We ran PBEsol on NaCl-type ZrAs and found that its volume is 19.8 Å³/atom. In the lab, ZrAs (P63/mmc) shows a volume of 20.16 Å³/atom (diffraction).